Calculated properties

Compound, Space group, Case, experimental value, Method, Remark, Result
RbB2O3F, P321, -, -, r2SCAN meta-GGA, -, cell volume per atom 12.7 Å³/atom
Eu2Si, Pnma, -, -, DFT (PBE), -, E_form -0.49 eV atom⁻¹
Cs2BeS2, Ibam, -, -, HSEsol, -, calculated direct band gap 3.88 eV; crystal density 3.95 g cm⁻³; E_hull (compound itself excluded from the hull) 19 meV per atom
TiNi6B3, P63mc, -, -, r2SCAN meta-GGA, -, magnetic moment per atom 0.00 Bohr magnetons per atom
Li20Co11O32, C2, -, -, r²SCAN+U, the magnetic order is undecided, largest local moment 0.97 μB; magnetization 0.11 T; energy of the lowest non-ferromagnetic order relative to the ferromagnetic state -3 meV per magnetic atom
Li2BeH4, R-3, -, -, r2SCAN meta-GGA, -, E_form -0.33 eV atom⁻¹
Sm2Pt2In, P4/mbm, -, -, DFT (PBE), -, E_form -1.03 eV atom⁻¹
Ca2Fe2O5 (dicalcium ferrite), Ima2, -, Ca2Fe2O5 (Pnma): volume = 12.40 Å³/atom (diffraction), r²SCAN+U, -, cell volume per atom 12.4 Å³/atom
Cs2PdBr3Cl, Amm2, -, -, r²SCAN+rVV10, -, cell volume per atom 39.3 Å³/atom
NaMgBi, Pnma, -, -, r2SCAN meta-GGA, -, crystal density 5.08 g cm⁻³; E_hull (compound itself excluded from the hull) 12 meV per atom; cohesive energy E_c 2.21 eV atom⁻¹
LiCr2F6, Pc, -, -, r²SCAN+U, -, spin polarisation of the current along its most favourable direction 0.0 %; largest altermagnetic splitting between spin-up and spin-down bands 0.00 eV; avg. altermagnetic splitting ΔE_avg 0.000 eV; energy gain of the most stable altermagnetic configuration over the lowest non-altermagnetic one -5.6 meV per magnetic atom
YCuAs2, P4/nmm, nonmagnetic calculation, -, r2SCAN meta-GGA, -, E_form -0.93 eV atom⁻¹
Rh2TeBr4Cl, P-1, -, -, r²SCAN+D4, -, calculated direct band gap 1.18 eV
Rh3TeBr7, P3m1, -, -, r²SCAN+rVV10, -, E_form -0.55 eV atom⁻¹
YPt2Al, R-3m, -, -, DFT (PBE), -, magnetic moment per atom 0.00 Bohr magnetons per atom
Li2Al2SeSCl4, C2, -, -, r²SCAN+rVV10, -, E_form -1.71 eV atom⁻¹